Calculated properties

MACE-MPA-0 (machine-learned potential) gives hcp Al (P63/mmc) (started as hcp) a cell volume per atom of 16.5 A^3/atom. Measurements on Al (Fm-3m) find a volume of 16.41 Å³/atom (diffraction). DFT-PBEsol gives rutile tungsten dioxide a cell volume per atom of 11.0 A^3/atom. As measured, WO2 (P21/c) has a volume of 11.09 Å³/atom (diffraction).